How well do first-principles methods describe C7H2Ag2O6 (C2/c)?

### Volume
| source | value | notes |
|---|---|---|
| experiment | 11.17 Å³/atom | 296 K, diffraction |
| r2SCAN+rVV10 | 10.47 Å³/atom | calculated |